First-principles data

DFT-PBEsol predicts that Si4TaTi (F222) has an EPC constant λ of 0.205 and an electron mean free path at 300 K of 19.69 nm. DFT (r2SCAN) predicts that GaMgRh2 (Fm-3m) has an EPC constant λ of 0.108 and an electron mean free path at 300 K of 34.15 nm. DFT (r2SCAN) gives C2Sc2Ta (C2/c) an EPC constant λ of 0.210 and an electron mean free path at 300 K of 9.369 nm. DFT (r2SCAN) predicts that Heusler InMgNi2 (Fm-3m) has an EPC constant λ of 0.254 and an electron mean free path at 300 K of 15.50 nm. DFT (r2SCAN) predicts that Ta2CSi (Pmn21) has an EPC constant λ of 0.416 and an electron mean free path at 300 K of 5.713 nm. DFT (r2SCAN) gives AlB2-type titanium diboride (P6/mmm) an EPC constant λ of 0.118 and an electron mean free path at 300 K of 37.12 nm. DFT-PBEsol predicts that Ag3Al2La (Cmmm) has an EPC constant λ of 0.389 and an electron mean free path at 300 K of 8.670 nm. DFT-PBEsol gives W2NbC2Si (Cm) (remark: doubtful) an EPC constant λ of 1.155 and an electron mean free path at 300 K of 1.379 nm. DFT-PBEsol predicts that Pt3W (Pm-3m) (remark: doubtful) has an EPC constant λ of 1.262 and an electron mean free path at 300 K of 1.290 nm. DFT (r2SCAN) predicts that LaPdRuY (F-43m) (remark: doubtful) has an EPC constant λ of 0.315. DFT (r2SCAN) predicts that PtRh (Pmmn) has an EPC constant λ of 0.517 and an electron mean free path at 300 K of 4.824 nm. DFT-PBEsol predicts that LiAg (Fd-3m) has an EPC constant λ of 0.292 and an electron mean free path at 300 K of 14.31 nm. DFT (r2SCAN) predicts that orthorhombic osmium diboride (Pmmn) (under biaxial strain of +1% in the (001) plane) has an EPC constant λ of 0.525 and an electron mean free path at 300 K of 6.131 nm. In the lab, unstrained OsB2 (Pmmn) shows an electron–phonon coupling constant of 0.5 (by McMillan's formula, inverted McMillan formula). DFT-PBEsol predicts that ZrAuCu2 (Pmm2) (on the lattice of ZrAuAg2) has an EPC constant λ of 0.718 and an electron mean free path at 300 K of 3.291 nm. DFT (r2SCAN) predicts that Mo2NiRh (Pmmm) has an EPC constant λ of 0.444 and an electron mean free path at 300 K of 6.411 nm. DFT (r2SCAN) gives CSc6Y2 (Fm-3m) (remark: doubtful) an EPC constant λ of 0.991 and an electron mean free path at 300 K of 1.119 nm. DFT (r2SCAN) gives N2NbZr (Pmma) an EPC constant λ of 0.553 and an electron mean free path at 300 K of 4.134 nm. DFT-PBEsol gives Pd (Fm-3m) (+1.6% biaxial strain in the (110) plane) an EPC constant λ of 0.348 and an electron mean free path at 300 K of 7.395 nm. DFT (r2SCAN) predicts that CaGa2Ni (Cmcm) (keeping the CaZnGa2 lattice) has an EPC constant λ of 0.630 and an electron mean free path at 300 K of 4.517 nm. DFT (r2SCAN) gives Zr2HfN (Immm) (on the lattice of Zr2TiN) an EPC constant λ of 0.402 and an electron mean free path at 300 K of 5.462 nm. DFT (r2SCAN) gives Ni3PdSi4 (Amm2) (under biaxial strain of +1% in the (100) plane) an EPC constant λ of 0.303 and an electron mean free path at 300 K of 11.35 nm. DFT-PBEsol gives In3Sr2Zn (Cm) (keeping the Sr2MgIn3 lattice) an EPC constant λ of 0.384 and an electron mean free path at 300 K of 6.514 nm. DFT (r2SCAN) gives Ti4C3O (Cmmm) an EPC constant λ of 0.377 and an electron mean free path at 300 K of 7.822 nm. DFT-PBEsol predicts that K2SnNbO6 (Fm-3m) (remark: doubtful) has an EPC constant λ of 0.115 and an electron mean free path at 300 K of 7.637 nm.